B$_2$CaO$_8$Si$_2$ in Pnma, orthorhombic | B3LYP | static dielectric constant: 7.2 [observed: static permittivity 6.74 (by parallel-plate capacitance, on a single crystal)]
monoclinic gallium(II) telluride | revPBE+D3 | static dielectric constant: 14.3 [observed: static permittivity 9.66 (monoclinic, in the basal plane)]
K2NiF4-type distrontium titanate | revPBE+D3 | static dielectric constant: 68.2 [observed: static permittivity 42 (polycrystal, microwave dielectric measurement)]
cristobalite-like boron orthophosphate | r2SCAN0 | static dielectric constant: 4.5
disodium molybdate in Fd-3m, cubic | B3LYP | static dielectric constant: 6.6 [observed: static permittivity 4.1 (ceramic, microwave, 13.394 GHz)]
CaTe2O5 in P21/c | HSEsol | static dielectric constant: 11.9 [observed: CaTe2O5 (phase not stated): static permittivity 19.3 (ceramic, at 10 GHz)]
wurtzite BeO in P63mc | PBE0 | static dielectric constant: 6.9 [observed: static permittivity 6.6]
villiaumite (sodium fluoride) | r2SCAN+rVV10 | static dielectric constant: 4.5 [observed: static permittivity 4.73 (4.2 K)]
SrGa2O4 in P21/c | revPBE+D3 | static dielectric constant: 10.6 [observed: static permittivity 9.2 (ceramic, microwave frequency, sintered at 1275 C)]
barium nickel tantalate in P-3m1, trigonal | PBE0 | static dielectric constant: 26.4 [observed: static permittivity 23 (perovskite, ceramic, microwave, about 7 GHz)]
Y-211 in Pnma, orthorhombic | PBE+D3 | static dielectric constant: 20.9 [observed: static permittivity 9.4 (ceramic, microwave frequency)]
orthorhombic gadolinium scandium oxide | DFT (LDA) | static dielectric constant: 26.4 [observed: static permittivity 23.8 (capacitance at room temperature)]